{"formula": "CsS2Sb", "sg": "R-3m, #166", "xc": "DFT (r2SCAN)", "V/N [Å^3/atom]": 29.4, "experimental value": "CsS2Sb (P21/c): volume 32.64 Å³/atom (diffraction)"}